r²SCAN predicts that CuNa$_2$SbS$_4$ (I$\bar{4}$2m, #121) has a density of 3.075 g cm⁻³, a mean NN distance of 2.432 angstrom, an a-axis length of 5.469 angstrom, a cell parameter along the c axis of 12.98 angstrom and an average Na-site bond length (4 nearest neighbors) of 2.713 angstrom.
r²SCAN gives Pt$_2$Zr (Immm, #71) a density of 15.25 g cm⁻³, a mean NN distance of 2.802 angstrom, an a-axis length of 3.475 angstrom, a b-axis length of 3.477 angstrom, a cell parameter along the c axis of 8.678 angstrom and an average Zr-site bond length (12 nearest neighbors) of 2.954 angstrom.
HSE predicts that Hf3Si2GeN8 (Cm) (at 10 GPa) has a density of 8.774 g cm⁻³, a mean NN distance of 1.858 angstrom and an average first-shell bond length around the Hf site of 2.134 angstrom.
rev-vdW-DF2 predicts that Au$_2$TeBr$_6$ (R$\bar{3}$, #148) has a density of 6.283 g cm⁻³, a mean NN distance of 2.593 angstrom, an a-axis length of 6.978 angstrom and an average Au-site bond length (3 nearest neighbors) of 2.571 angstrom.
r²SCAN+D3(BJ) predicts that Zr$_3$S$_2$Se$_2$Te$_2$ (P3m1, #156) has a density of 5.266 g cm⁻³, a mean NN distance of 2.679 angstrom, an a-axis length of 3.804 angstrom, a cell parameter along the c axis of 18.90 angstrom and an average Zr-site bond length (6 nearest neighbors) of 2.720 angstrom.
GGA-PBEsol predicts that Mo$_3$Ru$_7$ (P$\bar{6}$m2, #187) has a density of 11.87 g cm⁻³, a mean NN distance of 2.658 angstrom, an a-axis length of 2.723 angstrom, a cell parameter along the c axis of 21.69 angstrom and an average Mo-site bond length (12 nearest neighbors) of 2.713 angstrom.
r²SCAN gives LaY2RhPd2Si3 (Amm2) a density of 6.908 g cm⁻³, a mean NN distance of 2.691 angstrom, an a-axis length of 3.924 angstrom, a b-axis length of 12.29 angstrom, a cell parameter along the c axis of 7.144 angstrom and an average Si-site bond length (12 nearest neighbors) of 2.977 angstrom.
r²SCAN+D3(BJ) gives Pt$_3$TiSe$_6$Te$_2$ (P3m1, #156) a density of 8.410 g cm⁻³, a mean NN distance of 2.568 angstrom, an a-axis length of 3.780 angstrom, a cell parameter along the c axis of 21.74 angstrom and an average Ti-site bond length (6 nearest neighbors) of 2.606 angstrom.
GGA-PBEsol gives Co$_7$Mn (Fm$\bar{3}$m, #225) (-1% isotropic strain within the (110) plane) a density of 9.372 g cm⁻³, a mean NN distance of 2.434 angstrom, a shortest center-to-vertex distance in the Mn coordination polyhedron of 2.434 angstrom, a longest Mn–neighbour distance in the first coordination sphere of 2.472 angstrom and a strain perpendicular to the (110) plane of 0.534 %.
r²SCAN predicts that ordered ScSbSe$_{1.5}$Te$_{1.5}$ (Imm2, #44) has a density of 5.588 g cm⁻³, a mean NN distance of 2.803 angstrom, an a-axis length of 3.863 angstrom, a b-axis length of 5.524 angstrom, a cell parameter along the c axis of 26.55 angstrom and an average Sc-site bond length (6 nearest neighbors) of 2.810 angstrom.
r²SCAN+rVV10 gives Nb3Se2Te4 (P-6m2) a density of 6.607 g cm⁻³, a mean NN distance of 2.739 angstrom, an a-axis length of 3.603 angstrom, a cell parameter along the c axis of 21.18 angstrom and an average Nb-site bond length (6 nearest neighbors) of 2.739 angstrom.
HSE gives NaAlS2 (R3m) a density of 2.429 g cm⁻³, a mean NN distance of 2.483 angstrom, an a-axis length of 3.562 angstrom, a cell parameter along the c axis of 21.30 angstrom and an average Na-site bond length (4 nearest neighbors) of 2.726 angstrom.
r²SCAN gives Ni$_3$Ru$_4$ (I4/mmm, #139) a density of 11.14 g cm⁻³, a mean NN distance of 2.554 angstrom, an a-axis length of 2.633 angstrom, a cell parameter along the c axis of 24.96 angstrom and an average Ni-site bond length (12 nearest neighbors) of 2.576 angstrom.
r²SCAN predicts that MnCo2Ni9 (I4/mmm) (I4/mmm order with 67% unlike pairs) has a density of 8.980 g cm⁻³, a mean NN distance of 2.467 angstrom, an a-axis length of 4.957 angstrom and a cell parameter along the c axis of 21.10 angstrom.
r²SCAN predicts that GaAlZnNiSc$_4$ (R3m, #160) has a density of 4.579 g cm⁻³, a mean NN distance of 2.760 angstrom, an a-axis length of 4.673 angstrom, a cell parameter along the c axis of 23.05 angstrom and an average Ni-site bond length (8 nearest neighbors) of 2.844 angstrom.
When Ni5Ga3 (Cmmm) is measured, a = 6.72, b = 7.53, c = 3.77 Å (diffraction, on the paper's own axes). r²SCAN gives Ni5Ga3 (Cmmm) a density of 9.075 g cm⁻³, a mean NN distance of 2.441 angstrom, an a-axis length of 6.683 angstrom, a b-axis length of 7.436 angstrom, a cell parameter along the c axis of 3.701 angstrom and an average Ga-site bond length (12 nearest neighbors) of 2.552 angstrom.